Compound  Space group  Case  Theory  Remark  Result  observed
MoTiTe4  P-6m2  -  LDA  -  density of states within about 0.2 eV of the Fermi level 0.366 states/eV per atom  -
C3Si  P-4m2  ε_biax = +1% in the (001) plane  PBEsol  -  lattice constant a 2.810 Å; lattice constant c 4.079 Å; density 3.305 g/cm³; mean distance to the nearest neighbour 1.695 Å; shortest distance from Si to its first shell of neighbours 1.833 Å; longest distance from Si to its first shell of neighbours 1.833 Å  -
Ti2TaNb2N5  C2/m  ε_biax = +1% in the (010) plane  PBEsol  -  density of states within about 0.2 eV of the Fermi level 0.420 states/eV per atom; energy relative to the unstrained cell 3.535 meV/atom; mean in-plane stress, positive in tension 5.727 GPa  -
Pb2ZrTiO6  Amm2  +1% [100] uniaxial strain  PBE0  -  theoretical band gap 4.00 eV  -
Sn2SSe3  P-3m1  ε_biax = -0.5% in the (0001) plane  r2SCAN+D3(BJ)  -  hole mass (harmonic mean over directions) 0.549 m_e; energy relative to the unstrained cell 0.578 meV/atom; mean in-plane stress, positive in tension -0.702 GPa  -
anti-NiAs-type NbN  -  -  r2SCAN  without LO-TO splitting  highest zone-center phonon frequency 664 cm⁻¹  -
AgCuI2  P3m1  -  GFN1-xTB (tight binding)  without LO-TO splitting  highest zone-center phonon frequency 179 cm⁻¹  -
Ga7PAs5Sb  R3m  -  PBEsol  -  theoretical band gap 0.00 eV  -
MgZn2S3  Cm  ordered Cm structure  LDA  -  formation energy -1.09 eV per atom  -
Mg2VO4  Fd-3m  spins ferromagnetic  r2SCAN  doubtful: the average over energy may be far from the value at the Fermi level itself, and can even change the other way  density of states within about 0.4 eV of the Fermi level 0.365 states/eV per atom  -
clinopyroxene MgGeO3  C2/c  +1.2% [001] uniaxial strain  r2SCAN  -  theoretical smallest direct gap 3.439 eV  unstrained MgGeO3 (Pbca): optical gap = 5.68 eV (polycrystal, 295 K, diffuse reflectance)
Sn5Ge2Si5  P3m1  -  LDA  -  density of states within about 0.4 eV of the Fermi level 0.170 states/eV per atom  -